{"formula": "MgCu2SnSe3Te", "sg": "Cm", "xc": "LDA+U", "V/N [Å^3/atom]": 24.2}
{"formula": "NaAgAlF6", "sg": "C2, No. 5", "xc": "r²SCAN", "remark": "without LO-TO splitting", "highest-frequency Γ mode without LO–TO splitting [cm-1]": 620}
{"formula": "ordered CdS0.8Te0.2", "sg": "R3m, No. 160", "xc": "Stillinger-Weber (force field)", "wavenumber of the lowest-lying optical phonon at the Brillouin zone centre (negative if imaginary) [cm-1]": 43.06}
{"formula": "LiNbO3-type ZnTiO3", "sg": "R3c", "case": "-4.5% uniaxial strain along [0001], other dimensions held", "xc": "r2SCAN+D3(BJ)-ATM", "energy difference ΔE with respect to the unstrained lattice [meV/atom]": 19.02, "tension-positive uniaxial stress [GPa]": -13.75}
{"formula": "Al4NP2As", "sg": "Pm", "xc": "mTASK", "effective mass of electrons [m₀]": 0.24}
{"formula": "BeHgZn2S4", "sg": "I-42m", "xc": "PET-OMat-S (machine-learned potential)", "G_VRH [GPa]": 33.83, "Hill Young's modulus E_H [GPa]": 87.21, "C11 [GPa]": 100.9, "C12 [GPa]": 56.31, "C13 [GPa]": 53.80, "C33 [GPa]": 91.64}
{"formula": "Pb3ZnSe2Te2", "sg": "R-3m, No. 166", "case": "using the Pb3CdSe2Te2 cell parameters", "xc": "HSE06", "calculated energy gap [eV]": 0.60}
{"formula": "Nb2O5", "sg": "C2/m", "case": "+1% uniaxial strain along [001]", "xc": "r²SCAN", "remark": "without LO-TO splitting", "highest-frequency Γ mode without LO–TO splitting [cm-1]": 968, "measured": "unstrained Nb2O5 (N, C2/m): highest zone-centre phonon = 995 cm⁻¹ (298 K)"}
{"formula": "SrLi2SiSSe3", "sg": "Cm", "xc": "evGW@r2SCAN", "calculated energy gap [eV]": 4.10}
{"formula": "A15 Cr3Ge", "case": "under biaxial strain of -4.5% in the (111) plane, other dimensions fixed", "xc": "HSE06", "average DOS within approximately ±0.2 eV of the Fermi level [states/eV per atom]": 0.497, "energy difference ΔE with respect to the unstrained lattice [meV/atom]": 103.7, "average in-plane normal stress (+ tensile, − compressive) [GPa]": -35.78}
{"formula": "ZrIrCuIn", "sg": "F-43m, No. 216", "xc": "GGA-PBEsol", "remark": "without LO-TO splitting", "highest-frequency Γ mode without LO–TO splitting [cm-1]": 189}
{"formula": "Ge3PbC4", "sg": "Pm, No. 6", "xc": "r²SCAN", "formation enthalpy [eV per atom]": 0.91}
{"formula": "Hf2NS", "sg": "P63/mmc", "xc": "revTPSS", "formation enthalpy [eV per atom]": -1.63}
{"formula": "LiNbO3-type MgSiO3", "case": "at 4.5 GPa", "xc": "revTPSS", "calculated smallest direct gap [eV]": 5.880, "measured": "MgSiO3 (enstatite, Pbca) at ambient pressure: band gap = 8.8 eV (300 K, normal-incidence specular reflectance)"}
{"formula": "Ti3Mo2Ge3C8", "sg": "P3m1, No. 156", "xc": "GGA-PBEsol", "wavenumber of the lowest-lying optical phonon at the Brillouin zone centre (negative if imaginary) [cm-1]": 32.27}
{"formula": "MgZn2O3", "sg": "P3m1, No. 156", "case": "under biaxial strain of +4.5% in the (0001) plane, other dimensions fixed", "xc": "HSE06", "calculated energy gap [eV]": 2.75, "measured": "MgZn2O3 (alloy, P63mc): band gap = 3.99 eV (film, optical transmission)"}
{"formula": "WPt2Ni", "sg": "I4/mmm, No. 139", "case": "using the TaPt2Ni cell parameters", "xc": "HISS", "calculated energy gap [eV]": 0.00}
{"formula": "Hf2GaC", "sg": "P63/mmc, No. 194", "xc": "rev-vdW-DF2", "average DOS within approximately ±0.2 eV of the Fermi level [states/eV per atom]": 0.299}
{"formula": "TaWSe3S", "sg": "Pm, No. 6", "case": "+0.75% biaxial strain parallel to (001)", "xc": "r²SCAN", "calculated energy gap [eV]": 0.00}
{"formula": "BaInAl", "sg": "I4/mmm, No. 139", "xc": "r²SCAN", "formation enthalpy [eV per atom]": -0.32}
{"formula": "Ta5Ti3C4", "sg": "Cm, No. 8", "xc": "GAM", "V/N [Å^3/atom]": 13.3}
{"formula": "GeHfO3", "sg": "R3m, No. 160", "xc": "GGA-PBEsol", "n_e − n_o": -0.093}
{"formula": "Ti2ZrS5Se", "sg": "P3m1, No. 156", "xc": "r2SCAN+rVV10", "remark": "without LO-TO splitting", "highest-frequency Γ mode without LO–TO splitting [cm-1]": 376}
{"formula": "CsIF6", "sg": "R-3m", "xc": "EV93", "calculated smallest direct gap [eV]": 4.250}